{"compound": "BN", "space_group": "P-6m2", "system": "C_N defect (site 2 of 2), 4.17% C substitution", "method": "rev-vdW-DF2", "cell parameter a [Å]": 2.519, "unit cell dimension c [Å]": 6.463, "avg. dopant–NN distance (3 neighbors) [Å]": 1.511, "relative variation of the volume per atom [%]": 0.480}
{"compound": "Cd2SeTe", "space_group": "R3m", "method": "GGA-PBE", "cell parameter a [Å]": 4.532, "unit cell dimension c [Å]": 22.20}
{"compound": "Cs2MoTlF6", "space_group": "Fm-3m", "method": "r²SCAN", "cell parameter a [Å]": 9.402, "density ρ [g/cm³]": 5.435, "mean nearest-neighbour (NN) spacing [Å]": 2.371, "minimum atomic pair distance r_min [Å]": 2.056, "measured": "a = 9.39 Å (elpasolite, powder diffraction), density 5.32 g/cm³ (elpasolite, powder)"}
{"compound": "In2Ga4P3Sb3", "space_group": "Pmm2", "system": "Zn_Ga defect (next to 4 Sb), 1/8 substitution", "method": "GGA-PBEsol", "cell parameter a [Å]": 4.045, "lattice constant b [Å]": 12.80, "unit cell dimension c [Å]": 5.897, "avg. dopant–NN distance (4 neighbors) [Å]": 2.561, "relative variation of the volume per atom [%]": -1.133}
{"compound": "CsKAgGaF6", "space_group": "F-43m", "system": "Ba substituting for Cs, 1 in 4", "method": "GGA-PBE", "cell parameter a [Å]": 8.865, "avg. dopant–NN distance (12 neighbors) [Å]": 2.923, "relative variation of the volume per atom [%]": 0.375}
{"compound": "WMoGeSi3", "space_group": "P4mm", "system": "Zn substituting for Si (next to 4 Ge, 4 Mo, 1 Si and 1 W), under +2% of biaxial strain in the (001) plane, 16.7% Zn", "method": "DFT-LDA", "cell parameter a [Å]": 3.277, "unit cell dimension c [Å]": 7.938, "avg. dopant–NN distance (10 neighbors) [Å]": 2.677, "relative variation of the volume per atom [%]": 1.453}
{"compound": "Ag", "method": "GGA-PBE", "cell parameter a [Å]": 4.146, "density ρ [g/cm³]": 10.05, "mean nearest-neighbour (NN) spacing [Å]": 2.932, "average bond length from Ag to its 12 closest atoms [Å]": 2.932, "measured": "a = 4.086 Å (fcc), density 10.5 g/cm³ (bulk)"}
{"compound": "Mg3H2Cl4", "space_group": "I4/mmm", "method": "GGA-PBEsol", "cell parameter a [Å]": 7.288, "unit cell dimension c [Å]": 7.257, "density ρ [g/cm³]": 1.868, "mean nearest-neighbour (NN) spacing [Å]": 2.132, "minimum atomic pair distance r_min [Å]": 1.814}
{"compound": "Al2InGa3Sb6", "space_group": "P31m", "system": "Cd_Ga defect, 1/9 substitution", "method": "GGA-PBEsol", "cell parameter a [Å]": 7.574, "unit cell dimension c [Å]": 7.209, "avg. dopant–NN distance (4 neighbors) [Å]": 2.758, "relative variation of the volume per atom [%]": 0.396}
{"compound": "3R-InCuO2", "method": "GGA-PBEsol", "cell parameter a [Å]": 3.310, "unit cell dimension c [Å]": 17.31, "density ρ [g/cm³]": 6.381, "mean nearest-neighbour (NN) spacing [Å]": 1.915, "average bond length from In to its 6 closest atoms [Å]": 2.185, "measured": "a = 3.29, c = 17.39 Å (3-layer polytype, powder)"}
{"compound": "α-Si3N4", "system": "B_Si defect (site 2 of 2), 1/12 substitution", "method": "GGA-PBE", "cell parameter a [Å]": 7.751, "unit cell dimension c [Å]": 5.582, "avg. dopant–NN distance (4 neighbors) [Å]": 1.610, "relative variation of the volume per atom [%]": -2.681}
{"compound": "Pd2GeSi", "space_group": "Pmn21", "method": "GGA-PBE", "cell parameter a [Å]": 3.468, "lattice constant b [Å]": 5.816, "unit cell dimension c [Å]": 6.272, "density ρ [g/cm³]": 8.231, "mean nearest-neighbour (NN) spacing [Å]": 2.495, "minimum atomic pair distance r_min [Å]": 2.451}
{"compound": "MnCoSb6", "space_group": "C2/m", "method": "GGA-PBEsol", "cell parameter a [Å]": 12.80, "lattice constant b [Å]": 9.089, "unit cell dimension c [Å]": 9.089}
{"compound": "BaPbAlTaO6", "space_group": "I-4m2", "system": "N substituting for O, 1 in 18", "method": "GGA-PBEsol", "cell parameter a [Å]": 5.565, "unit cell dimension c [Å]": 7.947, "avg. dopant–NN distance (2 neighbors) [Å]": 2.020, "relative variation of the volume per atom [%]": 0.450}
{"compound": "SnSiO4", "space_group": "P-42_1m", "method": "GGA-PBE", "cell parameter a [Å]": 4.525, "unit cell dimension c [Å]": 5.975, "density ρ [g/cm³]": 5.722, "mean nearest-neighbour (NN) spacing [Å]": 1.847, "minimum atomic pair distance r_min [Å]": 1.807}
{"compound": "NbTi3O8", "space_group": "Cmmm", "method": "GGA-PBEsol", "cell parameter a [Å]": 6.554, "lattice constant b [Å]": 6.606, "unit cell dimension c [Å]": 5.927}